DFT results

- La2Cu4GeSbP2 (I212121): HSE06 theoretical band gap 0.00 eV
- In3Au2Sb5 (C2/m): PBEsol formation energy -0.03 eV per atom
- Sr2Ag2Ga(100) (C2/c), 20.0 Å thick: PBEsol work function 2.46 eV
- CuFeCo4Se8 (I-4m2), neutral iron antisite on the cobalt site, 28-atom cell, chemical potentials of the pure elements: SevenNet-0 (machine-learned potential) (remark: not the ground state) formation energy 0.18 eV
- ordered Mg0.75Zn0.25O (Pm): LDA theoretical band gap 2.54 eV
- Pd6Cu6InSn2 (C2/m): SOGGA density of states within about 0.4 eV of the Fermi level 0.409 states/eV per atom
- MgWPd6 (P4/mmm), neutral missing palladium atom (next to 2 Mg, 8 Pd and 2 W), 32-atom cell, chemical potentials of the pure elements: HSE06 (remark: doubtful: it includes the strain energy of another functional's geometry) formation energy 2.28 eV
- In4Se3S (P2/m), sheet, 1 layer: r2SCAN+rVV10 (remark: doubtful) ionization energy 6.32 eV
- V11Fe (Immm): PBEsol lowest optical phonon at the zone centre (negative if imaginary) 145.2 cm⁻¹
- R-phase BiFeO3: rev-vdW-DF2 largest spin moment on one atom 3.618 μB; vs lab value: ordered moment = 3.9 μB (for Fe, give or take 0.2, including the spin that spreads onto neighbouring oxygen, at 5 K, by inelastic neutron scattering, on a single crystal)
- LaY3S6 (P21/m): HSE06 formation energy -2.38 eV per atom
- ZrAuIn(10-10) (P-62m), 12.4 Å thick: HSE06 (remark: doubtful: it includes the strain energy of another functional's geometry) surface energy 1.65 J/m²
- BaMgIn2Ga2 (P-3m1): r2SCAN (remark: doubtful) energy of mixing from BaMgGa4 and BaMgIn4 in the P6/mmm structure 24.50 meV/atom
- Ti2Ga3 (P4/m): r2SCAN formation energy -0.51 eV per atom
- HgGaTeI (P3m1): rVV10 shear modulus (Hill average) 12.24 GPa, Young's modulus (Hill average) 31.44 GPa, elastic constant C11 48.79 GPa, elastic constant C12 13.86 GPa, elastic constant C13 15.49 GPa, elastic constant C33 34.39 GPa
- Mg2Pd3Sn2 (R3m), Cd substituting for Pd (site 2 of 3), 1 in 12: SCAN (remark: doubtful: it includes the strain energy of another functional's geometry) substitution energy 1.95 eV
- Sc4Au2AgGa (R-3m): vdW-DF2 density of states within about 0.2 eV of the Fermi level 0.962 states/eV per atom
- rock salt ThC(001), 7.9 Å thick: r2SCAN mean distance to the nearest neighbour 2.544 Å, distance between the film's outermost nuclei 5.208 Å, shortest distance between two atoms 2.485 Å
- ZrTiNbN3 (I4mm): PET-OMat-S (machine-learned potential) volume 11.1 Å³ per atom
- PtAu3In2 (C2/m), (100) surface, 6.3 Å film: PBEsol work function 4.52 eV
- HfSn3S6Se2 (C2/m), neutral fluorine interstitial, 24-atom cell, chemical potentials of the pure elements: r2SCAN+SOC (remark: doubtful: it includes the strain energy of another functional's geometry) formation energy -2.03 eV
- Hg8Zn4Se6Te3S3 (Cm): Stillinger-Weber (force field) shear modulus (Hill average) 20.73 GPa, Young's modulus (Hill average) 55.62 GPa, highest zone-centre vibration of the computed cell 400.1 cm⁻¹, energy of mixing from Hg4Zn2Se3Te3 and Hg4Zn2Se3S3 in the P3m1 structure 2.613 meV/atom, Poisson's ratio (Hill average) 0.342, longitudinal speed of sound in a polycrystal 3.433 km/s
- Ti5Rh3 (Im-3m), neutral rhodium antisite on the titanium site (next to 8 Ti), 32-atom supercell: r2SCAN mean outward shift of the defect site's first shell of neighbours -0.011 Å, largest shift of a host atom 0.028 Å
- MgSi2O5 (Cmcm): HSE06 formation energy -2.69 eV per atom